First-principles data

CaTl2SiSe4 (space group I-42m) | PET-OMat-S (machine-learned potential) | volume per atom 29 Å3/atom
CsTlSiCl5Br (space group Imm2) | LDA | volume per atom 25 Å3/atom
CsInF2Cl2 (space group P4/mmm) | PBEsol+D3 | theoretical E_g^dir 3.248 eV
KY2NbO6 (space group C2/m) | PBEsol | θ_D from the mean sound velocity 463.4 K
IrCu (space group R-3m) | HSE06 | electronic DOS in a window of about ±0.2 eV centered on the Fermi energy 0.771 states/eV per atom | average Fermi velocity 4.371 10⁵ m/s | Hill-averaged shear modulus G_H 99.21 GPa | Young's modulus (Voigt–Reuss–Hill average) 262.7 GPa | single-crystal elastic constant C11 475.8 GPa | single-crystal elastic constant C12 198.3 GPa
ScGaAl3N5 (space group Imm2) | PBEsol | enthalpy of formation -1.3 eV per atom
TiNb5 (space group P-6m2) | LDA | electronic DOS in a window of about ±0.4 eV centered on the Fermi energy 1.122 states/eV per atom
Ga2PSb (space group R3m), (0001)-plane biaxial strain: -2.4% | r2SCAN | E(ε) − E(0) 13.66 meV/atom | average in-plane stress (tensile positive) -3.898 GPa
Ag2ZnSnS3Se (space group P1) | PET-MAD-S 1.6 (machine-learned potential) | min. optical phonon freq. at Γ (imag. as negative) 22.96 cm^-1
BaSrTe2 (space group R3m) | PBEsol (remark: without LO-TO splitting) | highest-frequency Γ mode without LO–TO splitting 142 cm^-1
LaY3Pd4O10 (space group Pm), (001)-plane biaxial strain: -2.4% | r2SCAN | E(ε) − E(0) 12.16 meV/atom | average in-plane stress (tensile positive) -6.483 GPa
AuCuIn4 (space group P4/mmm) | LDA | enthalpy of formation -0.2 eV per atom
Ni2As (space group P4/nmm) | PET-OMat-S (machine-learned potential) (remark: without LO-TO splitting) | highest-frequency Γ mode without LO–TO splitting 279 cm^-1
L12 Fe3Pt, (111)-plane biaxial strain: +3% | r2SCAN | min. optical phonon freq. at Γ (imag. as negative) 138.9 cm^-1
α-GeTe (space group R3m), +1% uniaxial strain along [1-100], other dimensions held | PBEsol (remark: without LO-TO splitting) | highest-frequency Γ mode without LO–TO splitting 120 cm^-1; vs expt.: unstrained GeTe (rhombohedral ferroelectric, R3m): highest zone-centre phonon 127 cm⁻¹ (Raman scattering)
Ta2TiC3 (space group I4/mmm) | r2SCAN | single-crystal elastic constant C33 635.5 GPa | single-crystal elastic constant C44 201.1 GPa | Poisson's ratio (Voigt–Reuss–Hill average) 0.208 | speed of sound (longitudinal, polycrystalline) 7.358 km/s | isotropic aggregate V_S 4.468 km/s | θ_D from the mean sound velocity 663.7 K
stannite-type Cu2ZnGeSe4, (001)-plane biaxial strain: -2% | HISS | theoretical E_g^dir 1.480 eV | E(ε) − E(0) 5.069 meV/atom | average in-plane stress (tensile positive) -1.895 GPa; vs expt.: unstrained Cu2ZnGeSe4 (I-4): band gap 1.38 eV (powder, diffuse reflectance)
Sc2Co3Ir (space group R-3m) | HSE06 | min. optical phonon freq. at Γ (imag. as negative) 48.33 cm^-1
PdFeOTe (space group P4/nmm), [110] axis strained uniaxially by -1.5% | r2SCAN (remark: doubtful: it relaxed to a cell whose proportions differ from the given one's by over 8%) | volume per atom 17 Å3/atom
MgBeGe2P4 (space group I-4) | HSE06 | volume per atom 20 Å3/atom
K3TeH (space group Pm-3m) | HSE06 | enthalpy of formation -0.8 eV per atom
GaAs (space group P63/mmc) | r2SCAN | enthalpy of formation 0.0 eV per atom; vs expt.: GaAs (F-43m): formation enthalpy -71 kJ/mol (298 K)
Ca3AsBrCl2 (space group P4/mmm) | r2SCAN | volume per atom 28 Å3/atom
Ti3Ge (space group Cmcm) | PBEsol | volume per atom 16 Å3/atom
InGaN2 (space group P3m1), -3% strain along the [0001] axis, no transverse cell relaxation | evGW@r2SCAN | theoretical E_g^dir 1.705 eV; vs expt.: In0.5Ga0.5N (alloy, wurtzite, P63mc): band gap 1.75 eV (film, 295 K, optical absorption)
W2V2CN3 (space group Pm) | r2SCAN | volume per atom 10 Å3/atom
Mg3CoMn6O16 (space group P3m1) | PBEsol (remark: not the ground state) | enthalpy of formation -1.9 eV per atom
BaPd2P2 (space group P4/mmm), same cell size and shape as CaPd2P2 | r2SCAN | electronic DOS in a window of about ±0.2 eV centered on the Fermi energy 0.293 states/eV per atom | orientationally averaged unscreened plasma frequency 3.973 eV | ab-plane unscreened plasma frequency 3.919 eV | c-axis Drude plasma frequency 4.080 eV | orientation-averaged ρλ product 20.94 10⁻¹⁶ Ω m² | resistivity–mean free path product in the basal plane 22.11 10⁻¹⁶ Ω m²
CoPt7 (space group Fm-3m) | LDA | enthalpy of formation 0.0 eV per atom
Ba2Mg2SeS3 (space group Pmm2) | r2SCAN+D3(BJ) | enthalpy of formation -2.1 eV per atom
Ca2CdTe2S (space group Immm) | WC | enthalpy of formation -1.4 eV per atom
Ti2Pt (space group C2/m) | PBEsol | electronic DOS in a window of about ±0.4 eV centered on the Fermi energy 0.730 states/eV per atom